Calculated properties

NaCu3S2 in C2/m, no. 12; DFT (PBEsol); elastic Debye temperature 252.7 K
Ga2NAs in P3m1, no. 156; PET-OMAD-S (machine-learned potential); formation energy -0.13 eV per atom
NbSi2C3 in I-4m2, no. 119; r2SCAN meta-GGA; lattice constant a 3.166 Å; lattice constant c 13.96 Å; density 4.393 g/cm³; mean distance to the nearest neighbour 1.934 Å; shortest distance from C to its first shell of neighbours 1.901 Å; longest distance from C to its first shell of neighbours 2.083 Å
RbFeBO3 in P2_12_12_1, no. 19; PBE+U; formation energy -2.24 eV per atom
La3Al3N2O6 in Cm, +1.5% uniaxial strain along [010]; DFT (PBEsol); lattice constant a 12.10 Å; lattice constant b 5.933 Å; lattice constant c 7.135 Å; density 4.917 g/cm³; mean distance to the nearest neighbour 1.918 Å; shortest distance from La to its first shell of neighbours 2.300 Å
Al3PAs2 in Imm2, no. 44; PET-OMAD-S (machine-learned potential); elastic Debye temperature 399.2 K
Mg2SnSiN4 in C2, no. 5; DFT (PBEsol) (remark: doubtful); hole mass (harmonic mean over directions) 4.149 m_e
ordered Ta0.25Nb0.75S2 in P2/m, no. 10, (001) in-plane biaxial strain of +0.75%; DFT (PBE); density of states within about 0.4 eV of the Fermi level 0.564 states/eV per atom; energy relative to the unstrained cell 1.163 meV/atom; mean in-plane stress, positive in tension 1.236 GPa
bct Sn in I4/mmm, -2.4% biaxial strain in the (110) plane; PET-OMat-S (machine-learned potential); energy relative to the unstrained cell 3.564 meV/atom; mean in-plane stress, positive in tension -0.828 GPa
MnTi2PbO6 in R3; DFT (PBEsol); net magnetic moment 0.50 μB per atom
Sc4InN5 in I4/m, +1% biaxial strain in the (001) plane; PET-OMat-S+D3(BJ) (machine-learned potential); volume 11.7 Å³ per atom
Ag5Ti2F13 in C2/m, no. 12, (001) in-plane biaxial strain of +0.5%; DFT (PBEsol); theoretical smallest direct gap 1.778 eV
Te-I, ε_[11-20] = +1.6%, uniaxial; DFT-LDA; theoretical band gap 0.00 eV [experiment: unstrained Te (P3121): band gap 0.33 eV]
Li2TaNbO6 in R-3, no. 148, shear strain of +1.5% between the [11-20] and [1-100] directions; HSE06@PBE; theoretical smallest direct gap 4.824 eV
LaYNb2O8 in C2, no. 5; optB88-vdW; theoretical smallest direct gap 3.702 eV
HfPtSi2 in Pmn2_1, no. 31; DFT (PBE); density of states within about 0.2 eV of the Fermi level 0.300 states/eV per atom
InGaO3 in R-3, -0.5% uniaxial strain along [1-100]; DFT (PBE); theoretical smallest direct gap 1.871 eV [experiment: unstrained InGaO3 (β-Ga2O3 type, C2/m): band gap 3.3 eV (approximate)]
TaC in P6_3/mmc, no. 194; PET-OMAD-S (machine-learned potential) (remark: without LO-TO splitting); highest zone-center phonon frequency 687 cm⁻¹
InTe in P6_3/mmc, no. 194; PBE+D3(BJ); volume 35.2 Å³ per atom [experiment: InTe (Fm-3m): volume 29.22 Å³/atom (diffraction)]
GeSi2N4 in P2_1/m, no. 11; SevenNet-l3i5 (machine-learned potential); volume 11.3 Å³ per atom
HfTi2O6 in C2, +1.5% shear strain between [010] and [100]; DFT (PBEsol); mean distance to the nearest neighbour 1.821 Å; shortest distance from O to its first shell of neighbours 1.803 Å; longest distance from O to its first shell of neighbours 1.947 Å
GeV2Te4 in I-4m2, no. 119, with the lattice vectors of GeSb2Te4; DFT (PBE); net magnetic moment 0.57 μB per atom
Co2ZrSi2 in I4/mmm, no. 139; DFT (PBEsol); density of states within about 0.2 eV of the Fermi level 0.498 states/eV per atom
CrSe2 in P-3m1, no. 164, (0001) in-plane biaxial strain of +3%; DFT-LDA; net magnetic moment 0.74 μB per atom